Simulation summary

MgMn4Si8O22 in P1 by r²SCAN+U -> stiffness coefficient c11 179 GPa, stiffness coefficient c12 43.4 GPa, stiffness coefficient c13 45.8 GPa, stiffness coefficient c22 136 GPa, stiffness coefficient c23 42.5 GPa, stiffness coefficient c33 190 GPa
Na2CuRhO4 in No. 10 by DFT-r2SCAN -> atomic volume 10.4 A^3/atom
Li2Ca2P6O18·8H2O in No. 2 by DFT-r2SCAN -> stiffness coefficient c45 2.8 GPa, stiffness coefficient c46 0.3 GPa, stiffness coefficient c56 2.8 GPa
Ba3SnCl8 in I4/mmm by r²SCAN+rVV10 -> electron mass m* in the basal (ab) plane 0.74 m₀, electron effective mass along the c axis 46 m₀
KPbInCl4 in No. 107 by r²SCAN+rVV10 -> occupied In 5s band center relative to the valence band maximum -2.53 eV, 5p orbital population per In atom (occupied states) 0.7, 3p orbital population per Cl atom (occupied states) 5.6, occupied Cl 3p band center relative to the valence band maximum -2.38 eV
Np3Se4 in I-43d by DFT-r2SCAN -> atomic volume 25.1 A^3/atom; vs experiment: volume 24.56 Å³/atom (diffraction)
Rb2OsCl4F2 in I4/mmm by r²SCAN+rVV10 -> formation energy per atom -1.86 eV per atom
BeCoSi2O6 in No. 72 by r²SCAN+U -> mean Bader charge on beryllium atoms 1.77 e, mean Bader charge on cobalt atoms 1.39 e, mean Bader charge on silicon atoms 3.35 e, mean Bader charge on oxygen atoms -1.64 e
ordered CdGe0.5Si0.5As2 in No. 82 by r²SCAN+rVV10 -> electron density-of-states effective mass 0.058 m₀, N_c at 300 K 3.5e+17 cm^-3, splitting between the lowest and second-lowest conduction bands 0.74 eV, m_h 0.28 m₀, effective hole mass for density of states calculations 0.32 m₀, N_v at 300 K 4.6e+18 cm^-3
NiGa2SnO6 in No. 146 by r²SCAN+U -> formation energy per atom -1.88 eV per atom
Ca2AlGeAs in No. 11 by DFT-r2SCAN -> stiffness coefficient c46 5.6 GPa
Ca4CuAuN2 in Amm2 by DFT-r2SCAN -> mean Bader atomic volume of calcium 13.9 Å^3, mean Bader atomic volume of copper 26.0 Å^3, mean Bader atomic volume of gold 32.5 Å^3, mean Bader atomic volume of nitrogen 20.5 Å^3
VMn5Ga4 in No. 123 by DFT-r2SCAN -> log-log slope of magnetic moment versus volume 0.90, bulk modulus under hydrostatic loading 83.2 GPa
Sr3YAl8 in No. 160 by DFT-r2SCAN -> volume-specific absorption cross-section σ_abs/V of a small sphere in H₂O (400–700 nm) 16 μm²/μm³, volume-specific absorption cross-section σ_abs/V of a small sphere in H₂O (700–1350 nm) 5.7 μm²/μm³
RbPmSe2 in R-3m by r²SCAN+rVV10 -> hole effective mass m_h* in the (001) plane 0.53 m₀, m_h* (∥ c) 3.1 m₀
CuAl2 in No. 141 by DFT-r2SCAN -> interband contribution to ε_2 at 3 eV 13, interband contribution to ε_2 at 5 eV 4.9
C16H26N2S2 in No. 2 by r²SCAN+rVV10 -> 2p orbital population per C atom (occupied states) 2.9, occupied C 2p band center relative to the valence band maximum -5.36 eV, 1s orbital population per H atom (occupied states) 0.7, occupied H 1s band center relative to the valence band maximum -5.38 eV, 2p orbital population per N atom (occupied states) 3.3, occupied N 2p band center relative to the valence band maximum -4.21 eV
LaCoAl in No. 12 by DFT-r2SCAN -> stiffness coefficient c46 4.5 GPa
Y6MnS8 in Fm-3m by DFT-r2SCAN -> mean Bader charge on yttrium atoms 1.84 e, mean Bader charge on manganese atoms 1.25 e, mean Bader charge on sulfur atoms -1.53 e
Ti3W2O12 in No. 60 by DFT-r2SCAN -> stiffness coefficient c11 74.3 GPa, stiffness coefficient c12 27.7 GPa, stiffness coefficient c13 29.2 GPa, stiffness coefficient c22 135 GPa, stiffness coefficient c23 71.8 GPa, stiffness coefficient c33 132 GPa
C3H4N3ORbS3 in No. 2 by r²SCAN+rVV10 shifted to the HSE06 gap -> principal refractive index at 589 nm (27° from a) 1.68, refractive index at 589 nm nearly normal to the ac plane 2.16, refractive index (589 nm, 35° from c) 2.33
HfFeZn2 in No. 63 by DFT-r2SCAN -> EFG V_zz (Hf) -6.90 ×10²¹ V/m², Hf quadrupolar asymmetry parameter η_Q 0.64, absolute value of eQV_zz/h at the hafnium nucleus 562 MHz, highest pure quadrupole resonance frequency of hafnium 115 MHz, EFG V_zz (Fe) 2.74 ×10²¹ V/m², Fe quadrupolar asymmetry parameter η_Q 0.13
C11H9CuIN3O in No. 2 by r²SCAN+rVV10 -> mean Bader atomic volume of copper 14.1 Å^3, mean Bader atomic volume of carbon 10.3 Å^3, mean Bader atomic volume of oxygen 16.2 Å^3, mean Bader atomic volume of nitrogen 13.7 Å^3, mean Bader atomic volume of hydrogen 6.3 Å^3, mean Bader atomic volume of iodine 47.3 Å^3
Sc2Pd9Cu in P4/mmm by DFT-r2SCAN -> g(E_F) 0.96 per eV per atom
Cs3Bi2P3S12 in No. 14 by r²SCAN+rVV10 shifted to the HSE06 gap -> n(0) 2.31, clamped-ion dielectric permittivity ε(∞) 5.32, index of refraction n for 589 nm light 2.45, Δn(λ → ∞) 0.084, birefringence Δn at 589 nm 0.117, V-number 12
Ag3Al5 in No. 38 by DFT-r2SCAN -> formation energy per atom 0.01 eV per atom
Sr2Pd3ZnGa4 in No. 115 by DFT-r2SCAN -> R(450 nm) 62 %, R(550 nm) 71 %, R(633 nm) 67 %, R(650 nm) 69 %
Ca3Zn in No. 62 by DFT-r2SCAN -> visible light transmission (VLT) through a 10 nm film 57 %, bandwidth of hyperbolic dispersion 0.00 eV, interband ε_2 averaged over 800–2500 nm 32
Bi3ScCr2O12 in No. 15 by DFT-r2SCAN -> absolute value of eQV_zz/h at the chromium nucleus 6.67 MHz, highest pure quadrupole resonance frequency of chromium 3.73 MHz
Cs2WOF5 in I4mm by r²SCAN+U -> EFG V_zz (O) -5.43 ×10²¹ V/m², O quadrupolar asymmetry parameter η_Q 0.00, absolute value of eQV_zz/h at the oxygen nucleus 3.36 MHz, highest pure quadrupole resonance frequency of oxygen 1.01 MHz
barite-type BaBeF4 by DFT-r2SCAN -> effective electron mass in the b direction 0.47 m₀, electron m* (∥ a) 0.59 m₀, electron effective mass along the c axis 0.62 m₀
C28H34Cl4Cu2N4O2 in No. 1 by DFT-HSE06 -> calculated minimum vertical gap between the valence and conduction bands 2.88 eV